Crystal & Space group & Method & Result & measured \\
\hline
Mg2Cd3TeS4 & I-4m2 & r2SCAN & high-frequency dielectric constant ε$_∞$ (r2SCAN) 5.18 & - \\
Ti4C3N & R-3m & r2SCAN, from the optical spectrum & intraband plasma frequency 4.45 eV & - \\
tetragonal ordered Cd$_{0.8}$Zn$_{0.2}$Te & I$\bar{4}$, No. 82 & HSE06 & calculated E$_{gap}$ 1.61 eV & Cd0.8Zn0.2Te (alloy, F-43m): band gap = 1.57 eV (300 K, optical transmission cut-on) \\
Cu2MgIn2S5 & Cm & r2SCAN with the gap of HSE06, with independent particles & maximum principal index of refraction at λ = 1310 nm 2.58 & - \\
hexagonal Ca$_3$SbBO$_3$ & P6$_3$/mmc, No. 194 & DD-r2SCANH with spin-orbit coupling & calculated E$_{gap}$ 3.36 eV & - \\
hexagonal Hf$_6$NiSb$_2$ & P$\bar{6}$2m, No. 189 & the Boltzmann equation for a metal (r2SCAN, scaled by Ziman's formula, with PBEsol's spin-orbit correction) & ρ$_{ph}$(77 K) from Ziman's formula (r2SCAN, with any SOC correction) 8.72 uOhm cm & - \\
orthorhombic Sc$_4$S$_3$ & Cmmm, No. 65 & r2SCAN & r2SCAN resistivity of a square wire of width 8 nm at 300 K, including any spin-orbit correction 58.0 uOhm cm; electron transport relaxation time τ$_{tr}$ at 300 K (Drude model, r2SCAN, incl. any SOC correction) 12.0 fs; Ziman resistivity ρ$_e$-ph at T = 77 K 5.82 uOhm cm; bare plasma frequency from the r2SCAN functional, after any correction for spin-orbit effects 2.92 eV; (1/ρ)(dρ/dT) of the phonon-limited resistivity at 300 K in r2SCAN with any SOC correction 0.382 % per K; r2SCAN electrical resistivity anisotropy ratio (max/min, including any SOC correction) 1.82 & - \\
ZnAlSbTe & R3m & r2SCANh & ion-clamped dielectric constant 8.56; lowest zone-center optical phonon frequency 49 cm-1; highest zone-centre phonon wavenumber with the longitudinal-optical (LO) correction 338 cm-1 & - \\